Simulation summary

formula  space group  system  method  mean atomic volume [Å³/atom]  lab value
Ni  P63/mmc  input structure in space group P63/mmc  PBEsol  10.4  Ni (Fm-3m): volume = 10.94 Å³/atom (diffraction)
Mg3Zn5O8  Imm2  (010)-plane biaxial strain: +0.75%  PBE  13.0  -